Computed values

Calculations on the (110) surface plane of coloradoite (HgTe) (thickness t = 6.9 Å) with DFT-PBE yield a calculated energy gap of 0.92 eV. Experimentally, bulk HgTe (zincblende, F-43m) has a band gap of 0.0 eV (298 K, zero-gap, direct).
With PBEsol0, we obtain for a two-dimensional (2D) nanosheet of GeSSe in P3m1 (N = 2 layers) (remark: doubtful: the step to a band edge, which was taken from another method's bands, may not hold here) a CBM depth below vacuum of 5.73 eV.
With DFT (LDA), we obtain for YScSi3N4O3 in Cmm2 (remark: doubtful: it includes the strain energy of another functional's geometry) an E_mix (ref. Y2Si3N4O3 and Sc2Si3N4O3, both P-421m) of 3.593 meV atom⁻¹.
With DFT-PBE, we obtain for the (100) surface plane of Ba4BiSb (barium bismuth antimonide) in I4mm (thickness t = 8.0 Å) a surface energy of 0.39 J/m².
With DFT-PBEsol, we obtain for the (100) surface of Si3CGe2 in I-4m2 (3.6 Å film) a CBM depth below vacuum of 4.23 eV.
Calculations on vacancy-ordered double perovskite Rb2TeCl6 with DFT-r2SCAN yield a calculated energy gap of 2.86 eV. As measured, Rb2TeCl6 (Fm-3m) has an optical gap of 2.38 eV (300 K, diffuse reflectance).
Calculations on a Ge_Si center (next to 4 Co) in Co3NiSi8 (cobalt nickel silicide) in Pmmm (sublattice concentration 1/16) with DFT (LDA) (remark: doubtful: it includes the strain energy of another functional's geometry) yield an energy of substitution of 0.76 eV.
With DFT (LDA), we obtain for the (0001) surface plane of rhombohedral Bi (thickness t = 7.7 Å) a work function Φ of 4.39 eV. As measured, Bi (R-3m) has a work function of 4.22 eV (relatively uncertain, photoemission).
Calculations on the (100) surface plane of θ-Al2O3 in C2/m (thickness t = 5.8 Å) with PET-OMAD-S (machine-learned potential) yield a surface energy of 0.69 J/m². Experimentally, Al2O3 (phase not stated) has a mean surface energy of 0.9 J/m².
With DFT-PBE, we obtain for the (110) surface of TiCoCu2 in Pmmm (6.5 Å film) a spin polarization near the Fermi level of -19.67 %.
With MACE-MPA-0 (machine-learned potential), we obtain for a neutral Va_B center (site 2 of 2) in FeNiB2 (iron nickel boride) in Amm2 (supercell size: 24 atoms, reference: pure elements) a ΔEf of 0.39 eV.
Calculations on the (110) surface plane of KNaH2 (potassium sodium hydride) in P4/mmm (thickness t = 12.8 Å) with DFT-HSE06 yield an ionisation energy of 4.34 eV.
With DFT-PBEsol, we obtain for the (100) surface plane of Mo2Ga5 intermetallic in P4/mbm (thickness t = 13.7 Å) an electronic DOS in a window of about ±0.2 eV centered on the Fermi energy of 0.570 states/eV per atom.
Calculations on an Ag_Al center in Cr3Si-type Mo3Al (sublattice concentration 1/8) with MACE-MPA-0 (machine-learned potential) yield an energy of substitution of 2.69 eV.
Calculations on a two-dimensional (2D) nanosheet of W3MoS6Se2 in Cm (1-layer-thick film) with PBE+D3(BJ) yield an average nearest-neighbor distance of 2.427 Å, a vertical distance between the top and bottom atoms of 3.311 Å, an a of 3.188 Å and a lattice constant b of 11.04 Å.
With vdW-DF-cx, we obtain for W2MoGe2Si4 in Cm an electronic DOS in a window of about ±0.4 eV centered on the Fermi energy of 0.168 states/eV per atom.